Simulation summary

[PBEsol] Sn2GaO [R3m]: volume per atom = 20.0 Å³/atom
[PET-OMat-S (machine-learned potential)] AgNiAu3Sn [R3m]: volume per atom = 18.6 Å³/atom
[PBEsol] LaPtGe3 [I4mm]: volume per atom = 19.9 Å³/atom
[optB88-vdW] wurtzite InP [P6_3mc], under biaxial strain of -4.5% in the (10-10) plane: volume per atom = 25.5 Å³/atom; vs experimental value: unstrained InP (F-43m): volume = 25.03 Å³/atom (diffraction)
[HSE06] double perovskite GeLa2MgO6, external pressure of 20 GPa: volume per atom = 10.6 Å³/atom
[HSE06] AsMoP [Cmc2_1], under biaxial strain of -0.75% in the (001) plane: volume per atom = 15.3 Å³/atom
[LDA] GeSe2 [P3_121]: volume per atom = 25.1 Å³/atom
[LDA] AuCuSi [F-43m]: volume per atom = 15.3 Å³/atom